Computed values

HSEsol predicts that Cs2Ba3GeCl4 [I4/mmm, No. 139] has a theoretical band gap of 0.00 eV. r2SCAN+rVV10 predicts that Ti2WB2C2 [P-6m2, No. 187] has a crystal density of 7.97 g/cm^3, an atomization energy per atom of 7.23 eV atom⁻¹ and a total density of states (TDOS) at EF of 0.45 per eV per atom. DFT-PBE predicts that Cs5CoO4 [I-4, No. 82] has a highest magnetic moment on any atom of 2.67 μ_B, a volume magnetization μ0M of 0.13 T, an abs(P(EF)) of 86 % and an energy by which FM order is favored over the best competing order of 18 meV per magnetic atom. r2SCANh gives CaBe4O5 [C2, No. 5] a mean atomic volume of 9.1 Å³/atom. DFT-r2SCAN predicts that TiFe2Co4Al [P4/mmm, No. 123] has a crystal density of 7.38 g/cm^3, a formation energy ΔEcp relative to the most competing phases of 59 meV/atom, an atomization energy per atom of 4.92 eV atom⁻¹ and a total density of states (TDOS) at EF of 0.22 per eV per atom. DFT-PBE gives K3AuGe4 [Pmmn, No. 59] a crystal density of 3.98 g/cm^3, a formation energy ΔEcp relative to the most competing phases of -59 meV/atom and an atomization energy per atom of 2.85 eV atom⁻¹. DFT-r2SCAN gives DyRhBi [Pnma, No. 62] a mean atomic volume of 22.3 Å³/atom. PBE+U predicts that NiVO4 [Cmcm, No. 63] has a highest magnetic moment on any atom of 1.51 μ_B, a volume magnetization μ0M of 0.16 T, an abs(P(EF)) of 100 % and an energy by which FM order is favored over the best competing order of 21 meV per magnetic atom. DFT-r2SCAN gives NaFe2O3F [Cm, No. 8] a formation enthalpy of -1.89 eV atom⁻¹. DFT-HSE06 predicts that Ag2SnTe2 [R-3m, No. 166] has a theoretical smallest direct gap of 1.33 eV. r2SCAN+U+rVV10 predicts that K3CrCl5 [C2/c, No. 15] has a mean atomic volume of 26.1 Å³/atom. r2SCAN+U+rVV10 predicts that CsVO2 [I-42d, No. 122] has a crystal density of 4.88 g/cm^3. r2SCAN+rVV10 gives beta-Sn-type indium antimonide a magnetization M of 0.00 μB per atom. Experiment gives Li3As (P63/mmc) a volume of 16.27 Å³/atom (diffraction). DFT-r2SCAN predicts that lithium arsenide [P63/mmc, No. 194] has a mean atomic volume of 15.9 Å³/atom. DFT-r2SCAN predicts that AgBiHf2O6 [Pmn21, No. 31] has a mean atomic volume of 13.1 Å³/atom. DFT-r2SCAN predicts that Na2CdO2 [Iba2, No. 45] has a mean atomic volume of 14.9 Å³/atom.